Calculated properties

Compound	Space group	System	Theory	Remark	Result	measured
LaMnO3	Pm-3m	-	LAK	doubtful: it includes the strain energy of another functional's geometry	formation energy from the elements -3.0 eV per atom	LaMnO3 (Pnma): formation enthalpy = -1425 kJ/mol (298.15 K, experimental standard enthalpy)
InGa4Sb5	R3m	-1.5% uniaxial strain along [0001]	PET-OMat-S (machine-learned potential)	-	strain energy 1.736 meV per atom; σ (uniaxial, tension positive) -1.178 GPa	-
trigonal Li₂SrSiO₄	P3₁21, No. 152	pressure: 15 GPa	rigid-ion Morse (force field)	-	atomic volume 10 A^3/atom	-
orthorhombic Ti₃MoCN₃	Amm2, No. 38	-1% (001) biaxial strain	DFT-r2SCAN	-	density of states N(E) averaged over approximately EF ± 0.2 eV 0.310 states/eV per atom	-
alumotantite (AlTaO₄)	-	(001)-plane biaxial strain: +1%, cell clamped out of plane	DFT-HSE06	-	calculated E_gap 4.9 eV	-
Zn2STe	P3m1	-	DFT-PBEsol	without LO-TO splitting	highest Γ-point phonon frequency 299 cm^-1	-
orthorhombic FeB	Pnma, No. 62	-	MACE-MPA-0 (machine-learned potential)	-	atomic volume 8 A^3/atom	volume = 8.23 Å³/atom (300 K, diffraction)
C	Fd-3m	-1% biaxial strain in the (001) plane	LDA (VWN)	-	calculated E_gap 4.0 eV	unstrained C (diamond, Fd-3m): band gap = 5.33 eV (indirect)
tetragonal CaSrSn₂O₆	P4/mmm, No. 123	-	DFT (LDA)	-	electron effective mass m* 0.21 mₑ	-
HfTi₂Se₆	-	two-dimensional (2D) nanosheet	CHGNet 0.3.0 (machine-learned potential)	-	average two-dimensional elastic modulus E2D 24.10 N/m	-
cubic SrHfO3	Pm-3m	at 5 GPa	r²SCAN+SOC	-	atomic volume 14 A^3/atom	-
orthorhombic In₂Ga₂AlSb₅	Imm2, No. 44	+1.5% (001) biaxial strain	DFT-PBE	-	maximum first-shell bond length around aluminum 2.726 angstrom; lattice strain Δd/d0 of the (001) planes -1.478 %	-
rhombohedral Bi	-	-	DFT-PBEsol	-	atomic volume 34 A^3/atom	volume = 34.99 Å³/atom (4 K, diffraction)
La2Y2Si3	P-6m2	-	DFT-PBEsol	-	formation energy from the elements -0.4 eV per atom	-
RuSe2	Pnnm	-	B3LYP	-	calculated E_gap 1.8 eV	RuSe2 (Pa-3): band gap = 0.9 eV
orthorhombic FeNbO₄	Cmmm, No. 65	-	PBE+rVV10L	-	magnetic moment 0.0 μB/atom	-
Li2TaNbO6	R3	-	PW91	doubtful: it includes the strain energy of another functional's geometry	formation energy from the elements -2.7 eV per atom	-
cubic LuGa₃	Pm-3m, No. 221	-	DFT-r2SCAN	doubtful	Fermi velocity averaged over the Fermi surface 8.304 10⁵ m/s	-
InSbSe2Te	-	sheet	DFT-HSE06	-	calculated minimum direct band gap 1.544 eV	-
BaSrNb2O6	P4/mmm	-	MACE-MPA-0 (machine-learned potential)	-	stiffness matrix element C44 54.16 GPa; VRH Poisson's ratio 0.306; polycrystalline longitudinal elastic wave velocity vl 6.554 km/s; polycrystalline transverse sound velocity 3.465 km/s; elastic-constant Debye temperature TD 479.2 K	-
rhombohedral NaSn₂As₂	R-3m, No. 166	[1-100] axis strained uniaxially by -1.2%	DFT-r2SCAN	-	density of states N(E) averaged over approximately EF ± 0.2 eV 0.279 states/eV per atom	-
rhombohedral NaLiTa₂O₆	R32, No. 155	-	PET-OMat-S (machine-learned potential)	-	atomic volume 12 A^3/atom	-
tetragonal RuCo₇	P4/mmm, No. 123	-	DFT-PBEsol	-	magnetic moment 1.2 μB/atom	-
monoclinic Al₃B₅N₈	C2, No. 5	(100)-plane biaxial strain: +3%, cell clamped out of plane	rev-vdW-DF2	-	⟨dNN⟩ 1.572 angstrom; minimum distance from B to its nearest neighbors 1.473 angstrom; maximum first-shell bond length around boron 1.618 angstrom	-
hexagonal AlSb	P6₃/mmc, No. 194	-	DFT-PBEsol	-	volumetric mass density 4.403 g/cm^3; ⟨dNN⟩ 2.696 angstrom; a 4.670 angstrom; lattice constant c 5.941 angstrom; avg. NN distance at the Sb site (5 neighbors) 2.806 angstrom	AlSb (cubic, F-43m): density = 4.26 g/cm³ (298 K)
trigonal W₃VS₅Se₃	P3m1, No. 156	-	rev-vdW-DF2	-	a 3.217 angstrom; lattice constant c 25.11 angstrom; volumetric mass density 7.378 g/cm^3; ⟨dNN⟩ 2.443 angstrom; minimum distance from V to its nearest neighbors 2.337 angstrom; maximum first-shell bond length around vanadium 2.494 angstrom	-
TiNbO4	I-4m2	-	DFT-PBEsol	-	density of states N(E) averaged over approximately EF ± 0.2 eV 0.610 states/eV per atom; spin polarisation near the Fermi level 67.91 %; largest on-site spin moment 0.344 μB	-
cubic TlAlO₂	Fd-3m, No. 227	-	DFT-PBEsol	-	atomic volume 16 A^3/atom	TlAlO2 (R-3m): volume = 14.90 Å³/atom (diffraction)
Mo2S3Se	P21/m	-	r²SCAN+rVV10	-	calculated E_gap 0.8 eV	Mo2S3Se (alloy, P63/mmc): optical gap = 1.79 eV (1 layer, photoluminescence)
cubic CaTiO3	Pm-3m	-	DFT-PBE	-	B0 177 GPa	CaTiO3 (perovskite, Pnma): bulk modulus = 177 GPa (adiabatic)
orthorhombic RuCoPtSi₆	Imm2, No. 44	-0.75% (100) biaxial strain	LAK	-	atomic volume 14 A^3/atom	-
delta-WN	P-6m2	+2.4% biaxial strain in the (0001) plane	DFT-PBE	-	a 2.940 angstrom; lattice constant c 2.855 angstrom; volumetric mass density 15.37 g/cm^3; ⟨dNN⟩ 2.218 angstrom; minimum distance from W to its nearest neighbors 2.218 angstrom; maximum first-shell bond length around tungsten 2.218 angstrom	unstrained WN (hexagonal, P-6m2): density = 15940 kg/m³, or 15.94 g/cm³; unstrained WN (simple hexagonal, P-6m2): a = 2.893, c = 2.826 Å (298 K)